Sr4Ru2CoNiSi4 (space group P1) by DFT (PBEsol) → calculated band gap 0.0 eV
Mg2GeSiO6 (space group Cc, no. 9), -2.4% strain applied along the [001] axis by DFT (PBEsol) → calculated band gap 3.4 eV
AuAg (space group P21/m, no. 11), using the AuIn cell parameters by HSE06 hybrid DFT → calculated band gap 0.0 eV
LiSc2BiO6 (space group R3, no. 146), (0001) plane strained biaxially by -2.25%, remaining dimensions unchanged by HSE06 hybrid DFT → calculated band gap 4.1 eV
baddeleyite TiO2, using the VO2 cell parameters by DFT-LDA → calculated band gap 2.1 eV [measured: unstrained TiO2 (I41/amd): band gap 3.4 eV]
Ru2AgCu5 (space group P3m1, no. 156), using the Ru2NiCu5 cell parameters by r2SCAN meta-GGA → calculated band gap 0.0 eV
B2 TiAl (space group Pm-3m) by HSE06 hybrid DFT → calculated band gap 0.0 eV [measured: TiAl (phase not stated): band gap 0 eV (metallic, no gap)]
NiWO4 (space group P2/c, no. 13), +3% strain applied along the [010] axis by WC → calculated band gap 0.5 eV [measured: unstrained NiWO4 (wolframite, P2/c): band gap 2.97 eV]
Pt3PdTe8 (space group R-3m, no. 166), using the Pt3PdSe8 cell parameters by HSE06+D3(BJ) → calculated band gap 0.0 eV
MnCu7 (space group I4/mmm, no. 139) by PBEsol+DMFT → calculated band gap 0.0 eV
MnAs2O6 (space group P-31m), spins up-up-down by PBE0 → calculated band gap 3.8 eV
MgPb3Sn2Te6 (space group P3m1, no. 156) by HSE06 hybrid DFT → calculated band gap 0.7 eV